First-principles data

Within r²SCAN, Nb4Mo14Ru2B20H (space group P1) (no spin) is found to have a formation energy from the elements of -0.50 eV/atom.
Within r²SCAN, the (110) facet of Pt$_{2}$TiLi (space group No. 225) is found to have a surface energy per unit area of 1.42 J m-2.
Within r2SCAN+rVV10, CaSn2Te4 (space group R-3m) is found to have a theoretical density of 5.83 g/cm³, a cohesive energy of the solid of 3.37 eV/atom and a N(E$_{F}$) of 0.624 per eV per atom.
L10 iron palladium was studied in r²SCAN, where its net spin moment equals 1.75 μB per atom. As measured, Fe0.5Pd0.5 (alloy, Fm-3m) has a saturation moment per atom of 1.586 μB.